First-principles data

formula, symmetry, system, theory, remark, result, experiment
tetragonal lithium scandate, "P4₁2₁2, tetragonal", -, DFT (PBEsol), -, hole mass (harmonic mean over directions) 4.597 m_e; shear modulus (Hill average) 19.99 GPa; Young's modulus (Hill average) 54.71 GPa; elastic constant C11 74.32 GPa; elastic constant C12 66.81 GPa, -
tetragonal CuInGeS₄, "I4̄, tetragonal", -2.4% biaxial strain in the (001) plane, DFT (PBE), -, "hole mass (harmonic mean over directions) 0.480 m_e; energy relative to the unstrained cell 3.785 meV/atom; mean in-plane stress, positive in tension -1.012 GPa", -
Pb2ZrTiO6, Pmm2, -, optB86b-vdW, doubtful, hole mass (harmonic mean over directions) 0.529 m_e, -
MnO2, P42nm, -1% biaxial strain in the (001) plane, DFT (PBE), -, "hole mass (harmonic mean over directions) 2.132 m_e; largest spin moment on one atom 2.509 μB; energy relative to the unstrained cell 2.407 meV/atom; mean in-plane stress, positive in tension -3.786 GPa", "unstrained MnO2 (rutile, P42/mnm): ordered moment = 2.34 μB (for Mn, neutron scattering)"
orthorhombic SnCdO₂ (tin cadmium oxide), "Aem2, orthorhombic", on the lattice of SnGeO2, DFT-LDA, -, hole mass (harmonic mean over directions) 0.873 m_e, -
orthorhombic InB₂N₂P, "Amm2, orthorhombic", -, rVV10, doubtful, hole mass (harmonic mean over directions) 0.439 m_e, -
orthorhombic YScIn₂N₄ (yttrium scandium indium nitride), "Fmmm, orthorhombic", +3% uniaxial strain along [010], GLLB-SC, -, hole mass (harmonic mean over directions) 0.532 m_e, -
cubic disodium tungstate, "Fd3̄m, cubic", +0.8% biaxial strain in the (001) plane, DFT (PBEsol), -, "hole mass (harmonic mean over directions) 4.190 m_e; energy relative to the unstrained cell 0.616 meV/atom; mean in-plane stress, positive in tension 0.900 GPa", -
rhombohedral AuLi₇O₄ (gold lithium oxide), "R3̄m, rhombohedral", -, DFT-LDA, -, hole mass (harmonic mean over directions) 2.124 m_e, -
cubic potassium niobium oxide, -, -, DFT (PBE), doubtful, hole mass (harmonic mean over directions) 1.522 m_e, -
tetragonal RbH₈GaN₄, "P4/n, tetragonal", -, DFT (PBE), doubtful, hole mass (harmonic mean over directions) 3.089 m_e, -
monoclinic ScGaSi₂O₇, "C2, monoclinic", -, DFT (PBE), -, hole mass (harmonic mean over directions) 2.215 m_e, -
rhombohedral Ge₇S₃Se₄, "R3m, rhombohedral", R3m order with 29% unlike pairs, r2SCAN meta-GGA, -, hole mass (harmonic mean over directions) 0.092 m_e, -
TiSiO4, C2221, -, DFT (PBE), doubtful, hole mass (harmonic mean over directions) 1.775 m_e, -
monoclinic Hf₂ZrTiO₈ (hafnium zirconium titanium oxide), "Cm, monoclinic", -2% biaxial strain in the (010) plane, DFT (PBEsol), -, "hole mass (harmonic mean over directions) 2.549 m_e; energy relative to the unstrained cell 12.54 meV/atom; mean in-plane stress, positive in tension -7.603 GPa", -
4H-SiC, P63mc, "+1.6% biaxial strain in the (11-20) plane, other dimensions held", PBE+rVV10L, -, hole mass (harmonic mean over directions) 0.663 m_e, "unstrained SiC (4H, P63mc): hole mass = 1 m_e (density-of-states)"
orthorhombic zirconium titanate, "Cmmm, orthorhombic", +1.5% uniaxial strain along [010], DFT (PBEsol), -, "hole mass (harmonic mean over directions) 2.143 m_e; energy relative to the unstrained cell 2.982 meV/atom; uniaxial stress, positive in tension 5.845 GPa", -
monoclinic BST50, "Pm, monoclinic", +1.2% biaxial strain in the (001) plane, DFT (PBE), doubtful, hole mass (harmonic mean over directions) 1.248 m_e, -
trigonal GaAlAs₂ (gallium aluminum arsenide), "P3m1, trigonal", "+1.5% biaxial strain in the (0001) plane, other dimensions held", DFT (PBE), -, hole mass (harmonic mean over directions) 0.150 m_e, -
realgar (arsenic monosulfide), "P2₁/c, monoclinic", +3.6% shear strain between [010] and [001], DFT-LDA, -, hole mass (harmonic mean over directions) 1.172 m_e, -
orthorhombic GeSi₂N₄, "Imma, orthorhombic", -, r2SCAN+rVV10, -, hole mass (harmonic mean over directions) 0.689 m_e, -
trigonal MgZnSSe, "P3m1, trigonal", +2.4% biaxial strain in the (0001) plane, DFT (PBE), -, "hole mass (harmonic mean over directions) 0.379 m_e; energy relative to the unstrained cell 8.468 meV/atom; mean in-plane stress, positive in tension 2.193 GPa", -
hexagonal Ga₂SeS, "P6₃mc, hexagonal", -, PBEsol+D3(BJ), -, hole mass (harmonic mean over directions) 0.275 m_e, -
tetragonal LuNaSSe, "I4₁md, tetragonal", +1% uniaxial strain along [110], DFT (PBE), -, "hole mass (harmonic mean over directions) 0.529 m_e; energy relative to the unstrained cell 0.595 meV/atom; uniaxial stress, positive in tension 0.826 GPa", -